Computed values

* HgBaAsH [P4/nmm], -1% (001) biaxial strain: HSE06 (remark: doubtful: it relaxed to a cell whose proportions differ from the given one's by over 8%) elastic strain energy 0.942 meV per atom, average in-plane stress (tensile positive) -0.701 GPa
* La2Al2SeS3 [Pm]: r²SCAN electron effective mass m* 1.65 m_e
* GaTa2C [R3m]: rev-vdW-DF2 (remark: without LO-TO splitting) highest Γ-point phonon frequency 659 cm^-1
* Au2Ca2PSb [P3m1], external pressure of 2 GPa: r²SCAN density of states N(E) averaged over approximately EF ± 0.2 eV 0.093 states/eV per atom
* Ag3NaSiSe4 [P-43m], at the lattice parameters of NaAg3TiSe4: r²SCAN (remark: doubtful) ε∞ (isotropic average) 5.191, polarization-averaged long-wavelength refractive index 2.278
* AgCo3NbTa [R3m]: HSE06 V/N 14 Å3/atom
* BeRbK3As2 [R3m]: PBEsol (remark: doubtful) hole effective mass (harmonic mean over directions) 2.348 m_e
* L12 Pt3Mn, (111) biaxial strain, ε∥ = +2%, ε⊥ = 0: PBEsol+SOC net magnetization 1.1 Bohr magnetons per atom; vs experiment: Pt3Mn (Pm-3m): net moment 1.01 μB/atom (give or take 0.08, on a bulk sample)
* GaAl3P2As2 [Amm2]: r²SCAN ρ_calc 3.478 g/cc, mean NN distance 2.399 Å, lattice parameter a 3.940 Å, cell parameter along the b axis 7.880 Å, unit-cell edge length c 11.15 Å, average nearest-neighbor distance around P (CN = 4) 2.387 Å
* FeInLa2O6 [R-3]: CAM-B3LYP (remark: not the ground state) single-crystal elastic constant C11 176.8 GPa, single-crystal elastic constant C12 258.3 GPa, single-crystal elastic constant C13 99.52 GPa, single-crystal elastic constant C33 254.8 GPa, single-crystal elastic constant C44 -58.46 GPa, largest local magnetic moment (spin contribution) 4.179 μB
* TaTiSiC3 [P3m1]: PBEsol bulk modulus B0 196 GPa
* AuPd3 [I4/mmm]: HSE12 calculated energy gap 0.0 eV
* AgPtSc2 [P4/mmm]: MACE-MPA-0 (machine-learned potential) single-crystal elastic constant C44 44.20 GPa, Poisson's ratio (Voigt–Reuss–Hill average) 0.333, polycrystalline longitudinal elastic wave velocity vl 3.995 km/s, polycrystalline transverse sound velocity 2.001 km/s, Debye characteristic temperature from elastic data 250.1 K
* Ca6Se3O2 [C2/m], -0.5% (001) biaxial strain: PET-MAD-S 1.6 (machine-learned potential) V/N 22 Å3/atom
* Ga3CuMg2 [Pmm2]: PBEsol bulk modulus B0 64 GPa
* Be2Zn3S2Te3 [R3m]: PET-OMat-S (machine-learned potential) E_form -0.5 eV/atom
* Ca4H6BrCl [C2/m], -0.75% (010) biaxial strain: PBEsol V/N 14 Å3/atom
* WNa2O4 [I-42m]: HSE06 calculated smallest direct gap 6.408 eV
* AsSeF [P21/m]: CAM-B3LYP calculated smallest direct gap 4.994 eV
* In2SiSTe2 [P3m1]: HSE06 (remark: without LO-TO splitting) highest Γ-point phonon frequency 288 cm^-1
* RuTi5 [P4/mmm]: PBEsol V/N 16 Å3/atom
* 4H-SiC [P63mc]: PBEsol calculated energy gap 2.1 eV; vs experiment: band gap 3.26 eV (4H, 300 K)
* ZrScP2 [R-3m]: TM calculated energy gap 0.0 eV
* LaCuS2 [Pmma]: HSE06 lowest zone-center optical phonon frequency (negative if imaginary) 28.86 cm^-1
* Sn2O3 [C2/m], +2% (001) biaxial strain: HSE06+D3(BJ) calculated smallest direct gap 2.736 eV, elastic strain energy 5.126 meV per atom, average in-plane stress (tensile positive) 2.597 GPa
* Y5Ge [C2/m]: HSEsol (remark: doubtful: the average over energy may be far from the value at the Fermi level itself, and can even change the other way) density of states N(E) averaged over approximately EF ± 0.2 eV 1.105 states/eV per atom
* AlZrHf2 [P4/mmm]: PBEsol (remark: without LO-TO splitting) highest Γ-point phonon frequency 252 cm^-1
* Cu2TaMg [P4/mmm], at the lattice parameters of MgTaRu2: r²SCAN (remark: without LO-TO splitting) highest Γ-point phonon frequency 281 cm^-1
* half-Heusler FeTiTe: LDA V/N 16 Å3/atom
* half-Heusler BiPtEr, (001) biaxial strain, ε∥ = +2%, ε⊥ = 0: PBEsol mean NN distance 2.920 Å, minimum first-shell coordination distance d_min of Er 2.920 Å, maximum first-shell bond length around erbium 2.920 Å
* SnSi2Ge3 [I-4m2]: r²SCAN lattice parameter a 4.048 Å, unit-cell edge length c 17.25 Å, ρ_calc 4.616 g/cc, mean NN distance 2.454 Å, minimum first-shell coordination distance d_min of Ge 2.424 Å, maximum first-shell bond length around germanium 2.595 Å
* CuGePSe [R3m]: WC (remark: doubtful: it includes the strain energy of another functional's geometry) E_form -0.1 eV/atom